Ti3SiC2 [P63/mmc] / vdW-DF2 / bulk modulus: 159 GPa; vs experiment: bulk modulus = 206 GPa (MAX phase)
hexagonal ReB2 / B3LYP / bulk modulus: 341 GPa; vs experiment: bulk modulus = 383 GPa (hexagonal ReB2 type, 295 K, resonant ultrasound spectroscopy)
magnesite (MgCO3) [R-3c] / AM05, Reuss's bound, as under hydrostatic pressure / bulk modulus: 101 GPa; vs experiment: bulk modulus = 117 GPa
alpha-B6O / RPBE / bulk modulus: 219 GPa; vs experiment: bulk modulus = 228 GPa
Cd2SiO4 [Fddd] / LDA, Reuss's bound, as under hydrostatic pressure / bulk modulus: 131 GPa; vs experiment: bulk modulus = 119.2 GPa (single crystal, 298 K, single-crystal X-ray diffraction in a diamond-anvil cell to 9.51 GPa)
GdFe3(BO3)4 [R32] / r2SCAN+rVV10 / bulk modulus: 184 GPa
BaV6O11 [P63/mmc] / DFT (PBE) / bulk modulus: 187 GPa
spinel Sn3N4 [Fd-3m] / r2SCANh / bulk modulus: 198 GPa; vs experiment: bulk modulus = 149 GPa (γ, spinel, equation of state)